Calculations on orthorhombic LaRhNi (#74) with BLYP yield a mean density of states in a window of roughly ±0.2 eV centred on E_F of 0.658 states/eV per atom. With BEEF-vdW, we obtain for hexagonal SrIr5 (#191) a mean density of states in a window of roughly ±0.2 eV centred on E_F of 1.462 states/eV per atom, a VRH shear modulus G of 73.27 GPa, a Hill Young's modulus E_H of 194.5 GPa, a single-crystal elastic constant C11 of 253.0 GPa, a single-crystal elastic constant C12 of 128.5 GPa and a single-crystal elastic constant C13 of 141.6 GPa. Calculations on TiPd7 (Fm-3m) with r2SCAN+rVV10 yield a mean density of states in a window of roughly ±0.2 eV centred on E_F of 1.028 states/eV per atom. With SCAN, we obtain for monoclinic ZrIr2SSe5 (#8) (at 3 gigapascals) a mean density of states in a window of roughly ±0.2 eV centred on E_F of 0.462 states/eV per atom. In experiments on MnGe (P213), the ordered moment is 1.81 μB (for Mn, in a model of a helix of constant moment, at 1.8 K, by neutron diffraction, on a powder). With optB88-vdW+SOC, we obtain for hexagonal MnGe (#191) (at the lattice parameters of MnSn) a mean density of states in a window of roughly ±0.2 eV centred on E_F of 0.560 states/eV per atom, a maximum site-projected spin moment of 2.512 μB and a maximum absolute site-resolved orbital moment m_orb of 0.030 μB. Calculations on Zr4Al (I4/m) with PBEsol yield a mean density of states in a window of roughly ±0.2 eV centred on E_F of 1.238 states/eV per atom, a VRH shear modulus G of 36.48 GPa, a Hill Young's modulus E_H of 97.64 GPa, a single-crystal elastic constant C11 of 132.0 GPa, a single-crystal elastic constant C12 of 89.84 GPa and a single-crystal elastic constant C13 of 85.18 GPa. With PBEsol, we obtain for trigonal LaZrAg2Sb2 (#164) a mean density of states in a window of roughly ±0.2 eV centred on E_F of 0.488 states/eV per atom, a VRH shear modulus G of 32.38 GPa, a Hill Young's modulus E_H of 86.30 GPa, a single-crystal elastic constant C11 of 145.7 GPa, a single-crystal elastic constant C12 of 62.24 GPa and a single-crystal elastic constant C13 of 76.17 GPa. With PBEsol, we obtain for La4CuIn3 (Pmm2) a mean density of states in a window of roughly ±0.2 eV centred on E_F of 1.051 states/eV per atom.